When bulk Se2Sn (P-3m1) is measured, the band gap is 1.02 eV. Calculations on a 2D slab of CdI2-type Se2Sn (2 layers) with vdW-DF-cx yield a theoretical band gap of 0.60 eV. Calculations on a (010)-oriented HfPbS3 surface (#62) (7.6 Å film) with HSE06 yield a theoretical band gap of 2.72 eV. Calculations on SrCaF4 (R-3m) with HSE06@PBE yield a theoretical band gap of 9.15 eV. As measured, Br2Mg (P-3m1) has a band gap of 8.2 eV. With PBEsol+D3(BJ), we obtain for CdI2-type Br2Mg a theoretical band gap of 4.41 eV. As measured, bulk CaSe (Fm-3m) has a band gap of 3.85 eV. Calculations on a (110)-oriented B1 CaSe surface (6.2 Å film) with LDA yield a theoretical band gap of 0.94 eV. With HSE03, we obtain for AgO3RbTi (#15) a theoretical band gap of 3.09 eV. Calculations on a (11-20)-oriented C2LiMo surface (#166) (9.2 Å film) with LDA yield a theoretical band gap of 0.00 eV. With PBEsol, we obtain for a (110)-oriented N2TiZr surface (#123) (4.4 Å film) a theoretical band gap of 0.00 eV. Calculations on a 2D slab of BiCl4Li (#12) (2 layers) with HSE06@PBE yield a theoretical band gap of 3.80 eV. With PBE0@PBE, we obtain for the (010) surface of HfZrO4 (Pmmn) (3.5 Å film) a theoretical band gap of 6.24 eV. With revPBE+D3, we obtain for a 2D slab of AgCuI2 (#11) (1 layer) a theoretical band gap of 2.06 eV. When MoSSe (P3m1) is measured, the optical gap is 1.68 eV (film, 1 layer, photoluminescence). Calculations on a 2D slab of 3R-MoSSe (3 layers) with HSE06@PBE yield a theoretical band gap of 0.87 eV. With PBE+D3, we obtain for a 2D slab of Ga2SSe (#186) (2 layers) a theoretical band gap of 1.80 eV. Experimentally, bulk Ga2O3 (α, corundum, R-3c) has a band gap of 5.1 eV. With HSE06@PBE, we obtain for a (0001)-oriented alpha-Ga2O3 surface (#167) (9.0 Å film) a theoretical band gap of 4.63 eV. With LDA, we obtain for Si5C2Ge3 (I-4m2) a theoretical band gap of 0.00 eV. When bulk PtSb (B8_1, P63/mmc) is measured, the band gap is 0 eV (a metal, no gap). Calculations on the (11-20) surface of NiAs-type PtSb (P63/mmc) (4.2 Å film) with PBE yield a theoretical band gap of 0.00 eV. Experimentally, bulk HfSe2 (1T octahedral layered, P-3m1) has a band gap of 1.13 eV. Calculations on a 2D slab of CdI2-type HfSe2 (3 layers) with PBEsol yield a theoretical band gap of 0.33 eV. Calculations on Mg2O4SnZn (#123) with HSE06 yield a theoretical band gap of 0.00 eV. When bulk AlAs (F-43m) is measured, the band gap is 2.16 eV. With HSE06@PBE, we obtain for a (11-20)-oriented wurtzite AlAs surface (8.0 Å film) a theoretical band gap of 2.35 eV. Calculations on a (010)-oriented C3Ge2Si6Sn surface (#8) (16.2 Å film) with PBE yield a theoretical band gap of 0.00 eV. Calculations on a (11-20)-oriented AlInSb2 surface (#156) (8.9 Å film) with HSE06@PBE yield a theoretical band gap of 1.50 eV. With PBE, we obtain for a (010)-oriented GeO4Si surface (#65) (12.3 Å film) a theoretical band gap of 1.96 eV. Calculations on K3S4Sb (#217) with PBE+D4 yield a theoretical band gap of 2.00 eV. Calculations on Sb8S6TeSe5 (Pm) with PBE+D3(BJ) yield a theoretical band gap of 0.71 eV.